SnPtTe4 (space group C2/m, No. 12) / vdW-DF2 / cell volume per atom 34.4 A^3/atom
BaMgAu2Zn (space group C2) / DFT-r2SCAN / cell volume per atom 23.9 A^3/atom
K2HgSiSe4 (space group I-42m) / TPSS / cell volume per atom 28.5 A^3/atom
Ir8Pt (space group I4/mmm, No. 139) / DFT-HSE06 / cell volume per atom 14.1 A^3/atom
GaAlPAs (space group Pmm2, No. 25), under biaxial strain of +0.75% in the (100) plane / SevenNet-l3i5+D3(BJ) (machine-learned potential) / cell volume per atom 21.6 A^3/atom
AlSBr (space group C2/m) / HSE06+D3 / cell volume per atom 27.7 A^3/atom
Ta5AgIn4 (space group P4/mmm, No. 123), under 16 GPa / DFT-r2SCAN / cell volume per atom 17.4 A^3/atom
Ce3Co2Zn2 (space group C2/m, No. 12), under 3 GPa / DFT-r2SCAN / cell volume per atom 19.3 A^3/atom
MgGa2HfO6 (space group R3, No. 146) / DFT-HSE06 / cell volume per atom 10.5 A^3/atom
Lu6TeO12 (space group R-3, No. 148) / DFT-PBEsol / cell volume per atom 12.8 A^3/atom
hexagonal LiO (space group P63/mmc) / ωB97X / cell volume per atom 8.2 A^3/atom [experiment: volume 8.37 Å³/atom (diffraction)]
CdMgS2 (space group Cmc21, No. 36) / DFT-r2SCAN / cell volume per atom 22.4 A^3/atom
CoAu7Si2 (space group I4/mmm) / DFT-r2SCAN / cell volume per atom 17.3 A^3/atom
Rb2TiBrCl5 (space group I4mm) / DFT-PBEsol / cell volume per atom 27.8 A^3/atom
Pb5SSe4 (space group C2/m, No. 12) / DFT-PBEsol / cell volume per atom 27.9 A^3/atom
6H-ZnS, +3% uniaxial strain parallel to [11-20] / DFT-r2SCAN / cell volume per atom 19.8 A^3/atom [experiment: unstrained ZnS (16-layer polytype, P63mc): volume 19.78 Å³/atom (diffraction)]
PbFe2Cl6 (space group P-31m, No. 162) / MACE-MPA-0 (machine-learned potential) / cell volume per atom 25.2 A^3/atom
C6H4ClNO2 (space group P-1), at 1.5 GPa / HSE06+D3 / cell volume per atom 10.2 A^3/atom [experiment: C6H4ClNO2 (P-1) at ambient pressure: volume 11.04 Å³/atom (90 K, diffraction)]
BaBi2Al2O7 (space group R32, No. 155), -3% uniaxial strain parallel to [0001] / DFT-HSE06 / cell volume per atom 17.5 A^3/atom
C4Br4S3 (space group P-1), -1.5% biaxial strain in the (010) plane / r2SCAN+D3(BJ)-ATM / cell volume per atom 22.7 A^3/atom
tetragonal WO3 (space group P4/ncc, No. 130), +3.6% uniaxial strain parallel to [100] / DFT-PBEsol / cell volume per atom 14.1 A^3/atom [experiment: unstrained WO3 (P4/ncc): volume 13.74 Å³/atom (diffraction)]
Cr3Se4 (space group P-1, No. 2), under biaxial strain of -1.5% in the (001) plane / PET-OMat-S (machine-learned potential) (remark: doubtful) / cell volume per atom 19.7 A^3/atom
Cd2BiPO6 (space group Cmc21, No. 36) / DFT-PBEsol / cell volume per atom 13.4 A^3/atom
C14H16N2O6 (space group P-1, No. 2), under 4 GPa / PET-MAD-S 1.6+D3(BJ) (machine-learned potential) / cell volume per atom 7.2 A^3/atom